DFT results

As₂Co₂La (I4/mmm, No. 139) by r2SCAN -> max. atomic moment 1.03 μ_B, saturation magnetization 0.27 T, abs(P(EF)) 4 %, energy by which FM order is favored over the best competing order 5 meV per magnetic atom; vs experiment: net moment 0.176 μB/atom (with 1.98 Co atoms per formula unit, at 10 K, from the magnetisation in a field, on a polycrystal)